Computed values

Crystal, Space group, Case, Method, Remark, Result, expt.
HfTaSiO₆, Imm2, -, DFT-PBEsol, -, D(E) averaged from about 0.2 eV below to about 0.2 eV above E_F 0.115 states/eV per atom, -
TiFePd, Imma, same cell size and shape as ScFePd, DFT-PBE, doubtful, D(E) averaged from about 0.2 eV below to about 0.2 eV above E_F 1.149 states/eV per atom; spin polarisation of the electronic states near the Fermi level -44.50 %; max. atomic spin moment m_s 2.588 μ_B, -
MoNbAl₆, C2/m, at 8 GPa, LAK, -, D(E) averaged from about 0.2 eV below to about 0.2 eV above E_F 0.346 states/eV per atom, -
VS₂, Pnnm, -, AM05, -, D(E) averaged from about 0.2 eV below to about 0.2 eV above E_F 0.593 states/eV per atom; spin polarisation of the electronic states near the Fermi level 38.04 %; max. atomic spin moment m_s 0.876 μ_B, -
AgCuAu, I4mm, -, DFT-PBE, -, D(E) averaged from about 0.2 eV below to about 0.2 eV above E_F 0.301 states/eV per atom, -
RuAl₂, P4/mmm, -, rev-vdW-DF2, -, D(E) averaged from about 0.2 eV below to about 0.2 eV above E_F 0.352 states/eV per atom; ⟨v_F⟩ 8.511 10⁵ m/s, -
Sr₂TiMnO₆, P4/mmm, -, TPSS, not the ground state; doubtful, D(E) averaged from about 0.2 eV below to about 0.2 eV above E_F 0.050 states/eV per atom; spin polarisation of the electronic states near the Fermi level 15.97 %, -
Fe4Co, I4/mmm, -, r²SCAN+rVV10, -, D(E) averaged from about 0.2 eV below to about 0.2 eV above E_F 0.385 states/eV per atom; spin polarisation of the electronic states near the Fermi level -39.14 %; max. atomic spin moment m_s 2.776 μ_B, -
VSiC₂, P3m1, same cell size and shape as WSiC₂, DFT-PBEsol, -, D(E) averaged from about 0.2 eV below to about 0.2 eV above E_F 0.322 states/eV per atom, -
AgCu₅Sn₂, Pm, (010) plane strained biaxially by -1%, optB88-vdW, doubtful, D(E) averaged from about 0.2 eV below to about 0.2 eV above E_F 0.270 states/eV per atom, -
B1 TbAs, -, [110] axis strained uniaxially by +1%, DFT-PBEsol, -, "D(E) averaged from about 0.2 eV below to about 0.2 eV above E_F 3.026 states/eV per atom; ⟨v_F⟩ 0.478 10⁵ m/s; spin polarisation of the electronic states near the Fermi level -95.64 %; max. atomic spin moment m_s 5.799 μ_B; total energy per atom referenced to zero strain 0.668 meV per atom; uniaxial stress (+ tensile, − compressive) 1.028 GPa", "unstrained TbAs (Fm-3m): ordered moment 7.7 μB (for Tb, at a low temperature, by neutron diffraction)"
BaPd₂PAs, P4mm, "+3% shear, axes [001] and [100]", DFT-PBEsol, -, D(E) averaged from about 0.2 eV below to about 0.2 eV above E_F 0.394 states/eV per atom; total energy per atom referenced to zero strain 1.602 meV per atom; shear component of the stress tensor 0.870 GPa, -
Pb₂HfNbO₆, P4/mmm, at 5 GPa, DFT-PBEsol, -, D(E) averaged from about 0.2 eV below to about 0.2 eV above E_F 0.350 states/eV per atom, -
ReMn5Pt2, P4/mmm, +3% biaxial strain in the (001) plane, DFT (LDA), -, D(E) averaged from about 0.2 eV below to about 0.2 eV above E_F 0.954 states/eV per atom; spin polarisation of the electronic states near the Fermi level -8.95 %; max. atomic spin moment m_s 3.071 μ_B, -
Zr₂Pt₂S₄Te₃Se, -, atomically thin sheet, DFT-PBEsol, doubtful, D(E) averaged from about 0.2 eV below to about 0.2 eV above E_F 0.295 states/eV per atom, -
RuCo2Si6, P-3m1, +1% biaxial strain in the (11-20) plane, optB88-vdW, -, D(E) averaged from about 0.2 eV below to about 0.2 eV above E_F 0.359 states/eV per atom, -
SnBiSbSe₄, R3m, [0001] axis strained uniaxially by -1%, DFT-PBEsol, -, "D(E) averaged from about 0.2 eV below to about 0.2 eV above E_F 0.298 states/eV per atom; total energy per atom referenced to zero strain 0.236 meV per atom; uniaxial stress (+ tensile, − compressive) -0.298 GPa", -
NiCdGa₄Bi₄, C222, at 4.5 GPa, DFT-PBEsol, -, D(E) averaged from about 0.2 eV below to about 0.2 eV above E_F 0.463 states/eV per atom, -
NiFe, Pm-3m, -, DFT (r2SCAN), -, D(E) averaged from about 0.2 eV below to about 0.2 eV above E_F 1.280 states/eV per atom; ⟨v_F⟩ 3.166 10⁵ m/s; spin polarisation of the electronic states near the Fermi level -78.37 %; max. atomic spin moment m_s 3.096 μ_B, "Fe0.5Ni0.5 (alloy, Fm-3m): ordered moment 2.54 μB (single crystal, for Fe, 300 K, disordered, neutron scattering)"
InCo3BiS2, R-3m, -, DFT-PBE, -, D(E) averaged from about 0.2 eV below to about 0.2 eV above E_F 0.469 states/eV per atom; spin polarisation of the electronic states near the Fermi level 34.72 %; max. atomic spin moment m_s 0.312 μ_B, -
SnSSe, -, "atomically thin sheet, same cell size and shape as WSSe", WC, -, D(E) averaged from about 0.2 eV below to about 0.2 eV above E_F 0.599 states/eV per atom, -
MgEu, Pm-3m, -3% uniaxial strain along [001], DFT-PBE, doubtful, D(E) averaged from about 0.2 eV below to about 0.2 eV above E_F 1.637 states/eV per atom; spin polarisation of the electronic states near the Fermi level 56.36 %, -
TiNi₂AuZn₂, P4mm, (100) plane strained biaxially by -0.8%, optB86b-vdW, -, D(E) averaged from about 0.2 eV below to about 0.2 eV above E_F 0.744 states/eV per atom, -
WMo₆, Fmmm, -, LAK, -, D(E) averaged from about 0.2 eV below to about 0.2 eV above E_F 0.503 states/eV per atom, -